Formula	Space group	System	measured	Theory	Remark	Result
cubic yttrium fluoride	Pm3̄m, cubic	-	YF3 (Pnma): highest zone-centre phonon = 514 cm⁻¹ (295 K, polarized Raman)	GGA-PBE	without LO-TO splitting	top optical phonon 406 cm⁻¹
hexagonal tantalum carbide	P6₃/mmc, hexagonal	B4-type starting model	TaC (Fm-3m): formation enthalpy = -143.6 kJ/mol, or -0.7442 eV/atom (298 K)	GGA-PBEsol	-	energy of formation -0.44 eV per atom
HfSSe	P3m1	-	-	MACE-MPA-0+D3(BJ) (machine-learned potential)	-	elastic constant C44 10.00 GPa; Poisson's ratio (Hill average) 0.217
chalcopyrite silver gallium sulfide	I4̄2d, tetragonal	initial space group Cc	density = 4.72 g/cm³ (chalcopyrite, X-ray), a = 5.755 Å	GGA-PBE	-	density 4.540 g/cm³; mean distance to the nearest neighbour 2.378 Å; lattice constant a 5.772 Å; lattice constant c 10.62 Å; shortest distance from Ag to another atom 2.563 Å
InAlSb2	R3m	-	-	WC	-	calculated smallest direct gap 0.372 eV
anti-CdI2-type tantalum hemicarbide	-	-1% biaxial strain parallel to (0001)	-	GGA-PBEsol	-	energy relative to the unstrained cell 5.163 meV/atom; mean in-plane stress, positive in tension -5.953 GPa
trigonal InBiTe	P3m1, trigonal	-	-	PET-OMAD-S (machine-learned potential)	-	energy of formation -0.09 eV per atom
2H-CuInO2	P63/mmc	-3.6% biaxial strain in the (0001) plane	unstrained CuInO2 (3-layer polytype, R-3m): highest zone-centre phonon = 678 cm⁻¹ (powder, Raman)	LDA	without LO-TO splitting	top optical phonon 745 cm⁻¹
trigonal MgZnTe₂	P3m1, trigonal	+1.2% biaxial strain parallel to (0001)	-	GGA-PBEsol	-	lattice constant a 4.448 Å; lattice constant c 21.72 Å; density 4.618 g/cm³; mean distance to the nearest neighbour 2.688 Å; shortest distance from Mg to its first shell of neighbours 2.753 Å; longest distance from Mg to its first shell of neighbours 2.796 Å
orthorhombic Ti₂V₄TaNbSi₈	Amm2, orthorhombic	uniaxial [100] strain of -0.8%	-	GGA-PBEsol	-	lattice constant a 7.900 Å; lattice constant b 6.080 Å; lattice constant c 9.331 Å; density 5.914 g/cm³; mean distance to the nearest neighbour 2.554 Å; shortest distance from Ta to its first shell of neighbours 2.619 Å
orthorhombic titanium orthosilicate	Cmmm, orthorhombic	+1.6% biaxial strain in (001), no Poisson relaxation	-	GW (G0W0@LDA)	-	calculated smallest direct gap 2.774 eV
tetragonal Si₃C	P4̄m2, tetragonal	-	-	r2SCAN+D3(BJ)	-	density of states within about 0.2 eV of the Fermi level 0.083 states/eV per atom
orthorhombic Mo₂S₃Te	Imm2, orthorhombic	-	-	LDA	-	hole mass (harmonic mean over directions) 0.862 m_e
orthorhombic WTiO₄	Cmmm, orthorhombic	+1.2% [100]/[001] shear strain	-	PET-OMat-S (machine-learned potential)	doubtful: it relaxed to a cell whose proportions differ from the given one's by over 8%	energy relative to the unstrained cell 0.343 meV/atom; shear stress 0.827 GPa
ζ′-Au₅Sn	-	-	volume = 17.88 Å³/atom (diffraction)	GGA-PBEsol	-	volume 17.9 Å³ per atom
monoclinic lithium tetrachlorogallate	C2/m, monoclinic	-	-	MACE-MPA-0+D3(BJ) (machine-learned potential)	-	volume 21.2 Å³ per atom